PBEsol run on t-hafnium(IV) oxide, -0.8% uniaxial strain parallel to [100] finished: minimum optical phonon frequency ω_min at the Γ point (imaginary modes negative) = 56.14 cm⁻¹, mean clamped-ion dielectric constant = 5.179, n_avg (long-wavelength limit, mean over directions) = 2.276; vs expt.: unstrained HfO2 (phase not stated): electronic permittivity 4 (from refractive index squared), refractive index 2.08 (at 600 nm, 298 K)
PBE run on niobium monophosphide (I4₁md), ε_biax = -3% in the (100) plane finished: minimum optical phonon frequency ω_min at the Γ point (imaginary modes negative) = 185.0 cm⁻¹
EAM (force field) run on Mo₄Ag (Fmmm) finished: minimum optical phonon frequency ω_min at the Γ point (imaginary modes negative) = 56.66 cm⁻¹
r2SCAN+D4 run on beta-trisilicon tetranitride (P6₃/m), ε_biax = +1.6% in the (11-20) plane finished: minimum optical phonon frequency ω_min at the Γ point (imaginary modes negative) = 180.9 cm⁻¹, mean clamped-ion dielectric constant = 4.030; vs expt.: unstrained Si3N4 (P63/m): electronic permittivity 4
rigid-ion Morse (force field) run on tin(IV) oxide (P4₂/nmc) finished: minimum optical phonon frequency ω_min at the Γ point (imaginary modes negative) = 76.74 cm⁻¹
PBE run on sodalite-type magnesium monoxide, ε_biax = -1% in the (001) plane finished: minimum optical phonon frequency ω_min at the Γ point (imaginary modes negative) = 186.0 cm⁻¹, mean clamped-ion dielectric constant = 2.591; vs expt.: unstrained MgO (Fm-3m): electronic permittivity 2.944 (single crystal, 300 K)
PET-MAD-S 1.6 (machine-learned potential) run on ZrSi₃Ge₄ (Pm) finished: minimum optical phonon frequency ω_min at the Γ point (imaginary modes negative) = 42.74 cm⁻¹
PBEsol run on ordered Mg₀.₈₇₅Zn₀.₁₂₅S (Cmmm) finished: minimum optical phonon frequency ω_min at the Γ point (imaginary modes negative) = 82.79 cm⁻¹, mean clamped-ion dielectric constant = 5.912, n_avg (long-wavelength limit, mean over directions) = 2.432
MACE-MPA-0 (machine-learned potential) run on MgCo₃O₄ (P3m1) (remark: not the ground state) finished: minimum optical phonon frequency ω_min at the Γ point (imaginary modes negative) = 79.61 cm⁻¹
PBE run on dolomite-type SrB₂SnO₆ finished: minimum optical phonon frequency ω_min at the Γ point (imaginary modes negative) = 115.0 cm⁻¹, mean clamped-ion dielectric constant = 3.207, n_avg (long-wavelength limit, mean over directions) = 1.791, ne − no = -0.150
PBEsol run on Y2ScAlN4 (R3m) finished: minimum optical phonon frequency ω_min at the Γ point (imaginary modes negative) = 117.0 cm⁻¹
PBE run on hafnium(IV) selenide, 2D sheet, uniaxial strain εyy = +2.4%, y in-plane and ⊥ shortest lattice vector finished: minimum optical phonon frequency ω_min at the Γ point (imaginary modes negative) = 86.67 cm⁻¹